1. tetragonal GaYO<sub>2</sub>S (space group P4mm, No. 99): HSE06 hybrid DFT calculated band gap 3.29 eV
2. antifluorite dimagnesium silicide, ε<sub>biax</sub> = -1.5% in the (110) plane: DFT (PBEsol) lowest optical phonon at the zone centre (negative if imaginary) 260.2 cm⁻¹
3. Sn (space group Cmcm): GFN1-xTB (tight binding) volume 37.2 Å³ per atom [experiment: Sn (I41/amd): volume 27.06 Å³/atom (298 K, diffraction)]
4. Ti2Cr (space group Cmcm), +1.2% uniaxial strain along [010]: DFT-LDA calculated band gap 0.00 eV